Calculated properties

- Cu2ZnSnS4 (copper zinc tin sulfide) (Ama2, #40): r²SCAN N(E) within ~0.4 eV of EF 0.275 states/eV per atom
- ScSe3 (Cmcm, #63), -2.4% axial strain in the [010] direction: r²SCAN+D3(BJ) N(E) within ~0.2 eV of EF 0.171 states/eV per atom, strain energy 3.604 meV/atom, uniaxial tensile stress (negative in compression) -2.145 GPa
- MgScNO (Pbcm), at 6 GPa: HSE longest N bond length in the first coordination shell 2.173 Å, change in cell volume -3.650 %
- Sb2S3, sheet, -1.6% uniaxial strain along a shortest lattice vector: r²SCAN electron affinity 3.9 eV
- MgPd3 (P63/mmc, #194): GGA-PBEsol second-order elastic constant C33 240.2 GPa, second-order elastic constant C44 35.65 GPa, Poisson's ratio (Voigt–Reuss–Hill average) 0.387, longitudinal sound speed in the polycrystalline material 4.557 km/s, polycrystalline transverse sound velocity 1.960 km/s, ΘD (elastic) 267.6 K
- CO2 (C2/c), at 1.5 GPa: rVV10 electron band mass 0.69 m0
- Ta3Mo4 (I4/mmm, #139): r²SCAN N(E) within ~0.2 eV of EF 0.504 states/eV per atom
- CsBe4As3 (P4/mmm, #123): HSE a 3.794 Å, c 10.40 Å, crystallographic density Dx 4.367 g cm⁻³, nearest-neighbor distance averaged over all atoms 2.449 Å, distance from beryllium to the closest atom in its first coordination shell 2.252 Å, longest Be bond length in the first coordination shell 2.917 Å
- Ta2TiGe3C6 (P3m1): PET-MAD-S 1.6 (machine-learned potential) lowest ω_opt(Γ) (< 0 if imaginary) 54.01 cm-1
- UAs2 (uranium diarsenide) (P4/nmm, #129): HSE N(E) within ~0.2 eV of EF 0.230 states/eV per atom, spin polarization P close to the Fermi level 6.68 %, maximum atom-resolved spin moment 1.904 Bohr magnetons; vs experimental value: ordered moment 1.6 μB (for U, 4.2 K)
- InAl5As5Sb (Cm, #8): r²SCAN (remark: doubtful) electron band mass 0.32 m0
- CrVO4 (chromium orthovanadate) (C2/m, #12), at the lattice parameters of NiVO4: GGA-PBEsol maximum atom-resolved spin moment 2.104 Bohr magnetons; vs experimental value: unstrained CrVO4 (Cmcm): ordered moment 2.1 μB (powder, for Cr, 4.2 K, low-resolution neutron diffraction)
- cubic scandium dodecaboride, at 6 gigapascals: WC volume 8 Å^3/atom; vs experimental value: ScB12 (Fm-3m) at ambient pressure: volume 7.80 Å³/atom (diffraction)
- C12H6N2O2S2 (P21/c, #14), at 6 gigapascals: TASK hole effective mass (harmonic mean over directions) 1.776 m0
- PbSe3 (P21/m, #11): HSE (remark: doubtful: it includes the strain energy of another functional's geometry) formation energy from the elements -0.2 eV atom⁻¹
- TaPtTe5 (Cmcm, #63), biaxially strained by -3% in the (010) plane: r²SCAN+D3(BJ) volume 27 Å^3/atom